First-principles data

formula; symmetry; case; functional; result; measured
TiO2; P3221; +0.8% biaxial strain in the (0001) plane; GFN1-xTB (tight binding); "E_strain 0.390 meV/atom; average in-plane normal stress (+ tensile, − compressive) 0.473 GPa"; -
WSSe; -; sheet, biaxially strained in plane by -0.8%; GFN1-xTB (tight binding); softest optical mode frequency at q = 0 (negative if unstable) 214.3 cm-1; -
Co₂Ni₂SiGe₃; Pm; -; MACE-MPA-0 (machine-learned potential); "modulus of rigidity (Hill average) 64.55 GPa; Hill-averaged Young's modulus 169.3 GPa"; -
PbVO₃; P4mm; (001) plane strained biaxially by +1.5%; DFT (r2SCAN); V/N 13.6 Å3/atom; unstrained PbVO3 (P4mm): volume 13.53 Å³/atom (300 K, diffraction)